Computed values

Compound; Space group; Case; Functional; Calculated VBM–CBM gap [eV]; measured
tetragonal Ir₅Ta₄Hf(110) surface; No. 123; film 4.1 angstroms in thickness; GGA-PBEsol; 0.00; -
hexagonal Al₃PdCa₂(101̄0) surface; No. 194; film 9.7 angstroms in thickness; HSE03; 0.00; -
4H hexagonal Ag(112̄0) surface; -; film 4.3 angstroms in thickness; SCC-DFTB (tight binding); 0.00; bulk Ag (Fm-3m): band gap 0 eV (a metal, no gap)
KNbO3; Pm-3m; -; PBE0; 3.58; -
Ca2MgWO6; P21/c; (010) surface, 8.3 Å film; HSE; 3.58; -
monoclinic Bi₄Sb₂SeTe₈; No. 8; two-dimensional (2D) nanosheet, layer count 2; BEEF-vdW; 0.61; -
Ni4Zn; R-3m; -; HISS; 0.00; -
monoclinic Al₂Fe₈Si(001) surface; No. 12; film 10.6 angstroms in thickness; N12; 0.00; -
Ni4GeSi3; Pmn21; -; HSE; 0.00; -
rhombohedral LuNaS₂; No. 166; -; HSE; 3.32; -
monoclinic Ba₄SbBr₅(110) surface; No. 12; film 9.5 angstroms in thickness; GGA-PBEsol; 1.50; -
tetragonal Ni₂PdCo₃(101) surface; No. 123; film 9.8 angstroms in thickness; HSE; 0.00; -
tetragonal Mg₂GeSe₄(101) surface; No. 121; film 15.7 angstroms in thickness; HSE; 2.88; bulk Mg2GeSe4 (orthorhombic, Pnma): band gap 2.02 eV (single crystal)
AgBiF4; P4/mmm; (101) surface, 9.8 Å film; HSE; 4.18; -
Ir4CuAl5; P4/mmm; -; HISS; 0.00; -
monoclinic Au₃InSbBi(100) surface; No. 11; film 14.8 angstroms in thickness; DFT-LDA; 0.00; -